Calculated properties

formula, space group, case, lab value, functional, remark, result
C2 Mo1 Ta1, "P-3m1, No. 164", -, -, PET-OMat-S (machine-learned potential), -, Hill-averaged shear modulus GH 169.7 GPa; E_Hill 427.2 GPa; single-crystal elastic constant C11 469.8 GPa; single-crystal elastic constant C12 119.7 GPa; single-crystal elastic constant C13 241.2 GPa; single-crystal elastic constant C33 582.6 GPa
scheelite-type BaMoO4, "I41/a, No. 88", -, -, DFT (LDA), doubtful, electron effective mass 2.17 m0
MoRu2Al, Fm-3m, -, -, DFT (LDA), -, lowest zone-centre optic mode frequency (negative when imaginary) 161.0 cm⁻¹
fluorite-type HgF2, -, "uniaxially strained by -2.4% along [111], zero transverse strain", -, HSE06@PBE, -, calculated smallest direct gap 2.883 eV
B2 WMo, -, -, -, EAM (force field), -, average volume per atom 15.9 Å³ per atom
C2 Ca1 Cd1 O6, "R-3, No. 148", -, -, DFT-PBE, -, hole effective mass mh* harmonically averaged over directions 2.163 m0
C1 Na1 O1 P1, "R3m, No. 160", -, -, LAK, -, hole effective mass mh* harmonically averaged over directions 1.194 m0
C1 Ge1, "R-3m, No. 166", "uniaxially strained by +3% along [1-100], zero transverse strain", -, GFN1-xTB (tight binding), -, hole effective mass mh* harmonically averaged over directions 0.221 m0; strain energy 9.672 meV/atom; uniaxial normal stress (compression negative) 7.733 GPa
Al1 Cu1, "Pmmn, No. 59", -, "Al1 Cu1 (C2/m): band gap 0 eV (metallic, no gap)", DFT-PBE, -, calculated energy band gap 0.00 eV
Ge3 Si1, "P-4m2, No. 115", "uniaxially strained by +4.5% along [001], zero transverse strain", -, DFT-PBEsol, -, strain energy 16.90 meV/atom; uniaxial normal stress (compression negative) 5.390 GPa
Ca1 Ga1 H1 Sn1, "P3m1, No. 156", -, volume 20.68 Å³/atom (diffraction), LAK, -, average volume per atom 21.4 Å³ per atom
L12 LaTl3, "Pm-3m, No. 221", -, -, r2SCAN+rVV10, -, density of states within about 0.2 eV of the Fermi energy 0.514 states/eV per atom; average electron speed at the Fermi level 6.635 10⁵ m/s
CsCl-type CoAl, -, +1.5% axial strain in the [110] direction, -, BLYP, -, average volume per atom 12.0 Å³ per atom
Ga4 P1 Sb3, "P-43m, No. 215", -, -, PET-OMAD-S (machine-learned potential), -, average volume per atom 26.2 Å³ per atom
NiAs-type RhTe, -, -, volume 19.51 Å³/atom (diffraction), DFT-PBEsol, -, average volume per atom 19.5 Å³ per atom
Au, Fm-3m, -, -, SCAN, -, density of states within about 0.2 eV of the Fermi energy 0.274 states/eV per atom; average electron speed at the Fermi level 13.90 10⁵ m/s